MoGeSi (I4mm), (100) surface, 4.9 Å film by optB88-vdW → vacuum work function 4.91 eV
cubic Na4Br3F (Pm-3m) by vdW-DF-cx → average volume per atom 24.5 Å3/atom
6H-ZnS (P63mc), (10-10) surface, 10.8 Å film by DFT-PBEsol → IP 5.09 eV [lab value: ZnS (phase not stated): ionisation energy 7.5 eV]
monoclinic SnGe2Si9 (Cm) by DFT (r2SCAN) → hole effective mass mh* harmonically averaged over directions 0.181 m0, arithmetic mean of the Voigt and Reuss shear moduli 61.37 GPa, Young's modulus E in the Hill approximation 148.7 GPa, highest Gamma-point phonon wavenumber of the calculated cell 484.5 1/cm, Poisson's ratio from the Hill-averaged bulk and shear moduli 0.212, Vickers hardness predicted by an empirical model 9.267 GPa
monoclinic In2Al8P5SbAs4 (Cm) by MACE-MPA-0 (machine-learned potential) → arithmetic mean of the Voigt and Reuss shear moduli 34.77 GPa, Young's modulus E in the Hill approximation 90.95 GPa, highest Gamma-point phonon wavenumber of the calculated cell 417.7 1/cm, excess enthalpy over a mechanical mixture of Cm In2Al8P5Sb5 and Cm In2Al8P5As5 4.046 meV atom⁻¹, Poisson's ratio from the Hill-averaged bulk and shear moduli 0.308, Vickers hardness predicted by an empirical model 5.251 GPa
Ga2TeSe (R3m), under -0.5% of biaxial strain in the (0001) plane (on the ordered crystal's own axes) by r²SCAN+D3(BJ)-ATM → calculated largest energy gap near the Fermi level 0.954 eV, calculated energy separation between the highest filled and lowest empty states 0.954 eV [lab value: GaTe0.5Se0.5 (alloy, monoclinic, C2/m): band gap 1.8 eV (nanostructure, photoluminescence)]
InTe, point defect Br_Te in a sheet, 1 out of 18 by DFT (r2SCAN) (remark: doubtful) → substitution energy 0.44 eV
orthorhombic Ta2WSi6 (C222) by PET-OMAD-S (machine-learned potential) → formation energy -0.51 eV per atom
anti-NiAs-type NbN, neutral point defect V_N, 36-site supercell, μ_N at the N-rich limit by DFT-PBEsol → formation energy E_f 3.15 eV
monoclinic Ge4SSeTe2 (P21/m) by rev-vdW-DF2 → conduction-band effective mass 0.18 m0
CuAl (P4/mmm), (110) surface, 10.3 Å film by EAM (force field) → surface energy σ 1.43 J/m²
beta-Cu2P2O7 (110) surface (C2/m), 15.6 Å slab by DFT (r2SCAN) → maximum site-projected spin moment 0.733 μ_B
hexagonal CSi5 (P-6m2), point defect P_Si (site 5 of 5), 1 out of 30 by DFT (r2SCAN) → cell length a 3.581 Å, lattice parameter c 17.97 Å, doped-site bond distance d_avg, averaged over the 4 nearest neighbours 2.267 Å, relative change in volume per atom -0.277 %
orthorhombic ZrPtSi (Pnma), neutral point defect V_Si, 24-atom cell, chemical potentials of the pure elements by PET-OMAD-S+D3(BJ) (machine-learned potential) → formation energy E_f 3.27 eV
In2AlAs2Sb (Imm2), (100) surface, 6.5 Å film by PET-OMAD-S+D3(BJ) (machine-learned potential) → surface energy σ 0.80 J/m²
orthorhombic AlGaH6 (Imma) by PET-OMAD-S (machine-learned potential) → average volume per atom 12.1 Å3/atom
Hf5ZrN6 (P31m), neutral Hf vacancy (site 2 of 2), 36-atom cell by DFT-PBE → mean outward relaxation of the nearest neighbours around the defect 0.105 Å, maximum displacement of a host atom from its unrelaxed position 0.108 Å
orthorhombic HgZn2S2Se (Imm2) by PBE+D4 (remark: doubtful: it includes the strain energy of another functional's geometry) → formation energy -0.63 eV per atom
orthorhombic NbWSi4 (100) surface (Cmmm), 4.6 Å slab by DFT-PBEsol → vacuum work function 4.33 eV
trigonal Ga2AlP3 (P3m1), point defect Zn_Ga (site 2 of 2), 1 out of 8 by PBEsol+D3(BJ) → calculated largest energy gap near the Fermi level 1.397 eV, calculated energy separation between the highest filled and lowest empty states 0.000 eV
A-La2O3, point defect As_O (4-fold site), 1 out of 18 by r²SCAN+D3(BJ) → calculated largest energy gap near the Fermi level 2.531 eV, calculated energy separation between the highest filled and lowest empty states 0.000 eV [lab value: undoped La2O3 (hexagonal, P-3m1): band gap 5.8 eV]
monoclinic Rh2Cu3Al5 (010) surface (Cm), 4.1 Å slab by DFT-PBE → near-Fermi-level density of states (DOS, window half-width ≈ 0.2 eV) 0.501 states/eV per atom
GeSb2Se4, point defect Bi_Sb (site 2 of 2) in a sheet, 1 out of 8 by rev-vdW-DF2 → calculated energy separation between the highest filled and lowest empty states 0.040 eV
MnTe2 (Pa-3), (001) surface, 6.7 Å film by DFT-PBE → film thickness t from the outermost nuclear positions 5.104 Å